Simulation summary

compound & symmetry & case & method & remark & result & measured \\
\hline
LiMgPt3Si & No. 160 & - & LDA & - & density of states N(E) averaged over approximately EF ± 0.2 eV 0.319 states/eV per atom & - \\
ordered In0.5Al0.5P & No. 115 & - & r2SCAN+D3(BJ) & - & harmonic average of the effective mass of holes over crystal directions 0.286 m_0 & - \\
CdAg2C2O6 & No. 147 & - & HSE & - & calculated minimum direct energy gap 4.227 eV & - \\
Y3Cu2Pd2Ga4 & No. 8 & +3% biaxial strain in the (001) plane & GGA-PBEsol & - & cell volume per atom 18.4 Å^3/atom & - \\
HfSn2WSe8 & No. 156 & - & r2SCAN+rVV10 & - & cell volume per atom 24.7 Å^3/atom & - \\
Zr2Ni7 & No. 12 & - & GGA-PBEsol & - & heat of formation -0.46 eV/atom & formation enthalpy = -366 kJ/mol (by direct synthesis calorimetry) \\
Hf6PtSn & No. 147 & - & PET-MAD-S 1.6 (machine-learned potential) & - & transverse acoustic velocity vT in polycrystalline form 1.908 km/s; elastic-constant Debye temperature TD 231.8 K & - \\
YScGa2N4 & No. 160 & on the lattice of YScIn2N4 & GGA-PBEsol & doubtful: a control may not isolate what it is meant to, or may not be quite as described & calculated E_gap 0.53 eV & - \\
W3Al & No. 123 & - & GGA-PBEsol & - & heat of formation 0.14 eV/atom & - \\
Zr8Ru3Zn & P4/mmm & - & BEEF-vdW & - & heat of formation -0.37 eV/atom & - \\
Ti2RuRhCo2Al2 & No. 115 & - & TM & doubtful: it includes the strain energy of another functional's geometry & heat of formation -0.76 eV/atom & - \\
MgAl2O4 spinel & - & -1.5% biaxial strain in the (110) plane & HSE06+BSE & - & n_BSE(589 nm) 1.802 & unstrained MgAl2O4 (Fd-3m): refractive index = 1.72 (mean index) \\
Kr & No. 225 & - & rVV10 & - & compression modulus 5 GPa & Kr (solid, Fm-3m): bulk modulus = 3.44 GPa \\
W2Mo2CrN5 & P3m1 & P3m1 order with 14% unlike pairs & PBEsol+DMFT & - & maximum dynamically screened moment of a d shell in the paramagnetic state 1.939 Bohr magnetons; largest instantaneous d-electron local moment 2.676 Bohr magnetons; mass enhancement m*/m 1.936 & - \\
Zr6IrSb2 & No. 189 & +2.4% biaxial strain in the (0001) plane, other dimensions held & GGA-PBEsol & - & density of states N(E) averaged over approximately EF ± 0.2 eV 0.719 states/eV per atom; strain energy per atom 22.32 meV atom⁻¹; ⟨σ∥⟩ (tension positive) 6.715 GPa & - \\
SrCu2O4 & I41/a & - & PBEsol+D3(BJ) & - & cell volume per atom 11.7 Å^3/atom & - \\